Computed values

Zr₃Cu₂Zn in No. 227 by DFT (LDA) -> electronic DOS in a window of about ±0.4 eV centered on the Fermi energy 0.995 states/eV per atom
AuPb4 in Ccce by MACE-MPA-0 (machine-learned potential) -> V/N 30 Å3/atom
TiSSe in P3m1, on the lattice of HfSSe by rev-vdW-DF2 -> elastic constant C33 13.23 GPa, elastic constant C44 8.12 GPa, ν_VRH 0.107
Ge3Si in C2/m, +1% uniaxial strain along [001] by MACE-MPA-0 (machine-learned potential) -> V/N 23 Å3/atom
YCuSe₂ in No. 14, biaxially strained by +3% in the (100) plane by DFT-PBEsol -> theoretical bandgap energy 0.6 eV
rutile-type IrO₂, uniaxial strain ε = -2% along [110] by DFT-PBEsol -> V/N 10 Å3/atom [measured: unstrained IrO2 (P42/mnm): volume = 10.68 Å³/atom (diffraction)]
CuAl in No. 221, using the RhAl cell parameters by PET-OMat-S (machine-learned potential) -> elastic constant C11 97.89 GPa, elastic constant C12 109.9 GPa, elastic constant C44 47.12 GPa
W3MoS7Se in P3m1, -1.5% uniaxial strain along [1-100], other dimensions held by DFT (r2SCAN) -> hole conductivity effective mass (directional harmonic mean) 0.833 m_e
TiRuWN₃ in No. 6 by DFT (LDA) -> electronic DOS in a window of about ±0.4 eV centered on the Fermi energy 0.441 states/eV per atom
Hg₃SeTe₂ in No. 164 by DFT-PBE -> electronic DOS in a window of about ±0.2 eV centered on the Fermi energy 0.582 states/eV per atom
zinc-blende CdS in F-43m, -1.5% uniaxial strain along [001] by B3LYP -> theoretical min. direct gap 2.341 eV [measured: unstrained CdS (zincblende, F-43m): band gap = 2.4 eV (300 K, direct)]
FeLa₂BiO₆ in No. 148, uniaxial strain ε = +1.6% along [11̄00] by DFT (r2SCAN) -> total magnetic moment per atom 0.5 μB/atom